{"compound": "Sn2ZrTiO6", "space_group": "P4mm, tetragonal", "method": "GGA-PBE", "hole mass (harmonic mean over directions) [m_e]": 0.541, "energy relative to the Amm2 structure [meV/atom]": -8.14}
{"compound": "orthorhombic GeS", "space_group": "Pnma", "system": "+1.2% biaxial strain in the (100) plane", "method": "GLLB-SC", "hole mass (harmonic mean over directions) [m_e]": 0.528, "measured": "unstrained GeS (orthorhombic layered, Pnma): hole mass = 2.44 m_e (along c, 77 K, ARPES)"}
{"compound": "Mg2SnSiO6", "space_group": "R3, rhombohedral", "system": "(0001)-plane biaxial strain: +3%", "method": "GGA-PBE", "remark": "doubtful", "hole mass (harmonic mean over directions) [m_e]": 2.485}
{"compound": "lead zirconate titanate 50/50", "space_group": "P4/mmm, tetragonal", "system": "at a pressure of 5 GPa", "method": "GGA-PBEsol", "hole mass (harmonic mean over directions) [m_e]": 0.409}
{"compound": "Sr2HfPbO6", "space_group": "P4/mmm, tetragonal", "method": "TPSS", "remark": "doubtful: the pseudopotential, basis or grid may have caused an error", "hole mass (harmonic mean over directions) [m_e]": 0.817}
{"compound": "ordered Cd0.5Zn0.5Te", "space_group": "R3m, rhombohedral", "system": "(0001)-plane biaxial strain: -3.6%", "method": "PBE+D3", "hole mass (harmonic mean over directions) [m_e]": 0.162, "energy relative to the unstrained cell [meV/atom]": 22.44, "mean in-plane stress, positive in tension [GPa]": -3.243}
{"compound": "PbSnMoO6", "space_group": "P312", "method": "GGA-PBE", "hole mass (harmonic mean over directions) [m_e]": 0.652}
{"compound": "Li2HgGeO4", "space_group": "C2221, orthorhombic", "method": "GGA-PBEsol", "remark": "doubtful", "hole mass (harmonic mean over directions) [m_e]": 1.998}